formula; symmetry; system; method; remark; result; experimental value
C15 NbCo2; -; -; OFR2; -; near-Fermi-level density of states (DOS, window half-width ≈ 0.4 eV) 1.521 states/eV per atom; -
MgLuAu2Zn2; P-3m1, No. 164; -; vdW-DF-cx; -; near-Fermi-level density of states (DOS, window half-width ≈ 0.4 eV) 0.415 states/eV per atom; -
BaHOCl; P63mc; -; HSE06+BSE; -; "binding energy of the lowest zero-momentum exciton 0.961 eV; lowest optically allowed excitonic transition energy 5.545 eV; index of refraction at 589 nm (excitons included) 1.796"; -
La2AuZnSiGe; P3m1, No. 156; (2,2) superlattice; PET-MAD-S 1.6 (machine-learned potential); -; ΔHf -0.85 eV/atom; -
MgAu2Ga; P6_3/mmc, No. 194; -; PET-OMAD-S (machine-learned potential); -; atomic volume 17.8 Å3/atom; volume = 17.91 Å³/atom (297 K, diffraction)
ordered Mo0.5W0.5N; P-6m2, No. 187; (4,4) superlattice; r2SCAN meta-GGA; -; atomic volume 10.2 Å3/atom; -
PtAuIn3; P2/m, No. 10; (1,1) superlattice; LAK; -; near-Fermi-level density of states (DOS, window half-width ≈ 0.4 eV) 0.277 states/eV per atom; -
Nb5Pd; P4/mmm; -; DFT (PBEsol); doubtful: two programs disagree under PBEsol; "reflectance (589 nm) 65.10 %; refractive index at 589 nm 2.705; extinction coefficient κ (λ = 589 nm) 4.156"; -
ordered In0.5Ga0.5As0.25P0.25Sb0.5; P2, No. 3; (1,1) superlattice; DFT (PBEsol); -; K0 55 GPa; -
RhPtAg; P2/m, No. 10; (1,1) superlattice; rMS-RPBEl; -; near-Fermi-level density of states (DOS, window half-width ≈ 0.4 eV) 1.178 states/eV per atom; -
rock-salt PbSe; Fm-3m; -; DFT-LDA; -; "polycrystalline shear modulus in the Voigt-Reuss-Hill approximation 32.66 GPa; polycrystalline Young's modulus (Hill) 82.65 GPa; elastic stiffness coefficient c11 152.4 GPa; elastic stiffness coefficient c12 11.78 GPa; elastic stiffness coefficient c44 18.43 GPa; Hill-averaged Poisson ratio 0.265"; shear modulus = 25.9 GPa (clausthalite), Young's modulus = 64.3 GPa (polycrystal, resonant ultrasound spectroscopy), C11 = 123.7 GPa (rock salt, 298 K), C12 = 19.7 GPa (rock salt, 77.4 K), C44 = 16.42 GPa (rock salt, 195.8 K), Poisson's ratio = 0.27 (polycrystal)
AgPtB; P-3m1, No. 164; (4,4) superlattice; DFT (PBEsol); -; near-Fermi-level density of states (DOS, window half-width ≈ 0.4 eV) 0.388 states/eV per atom; -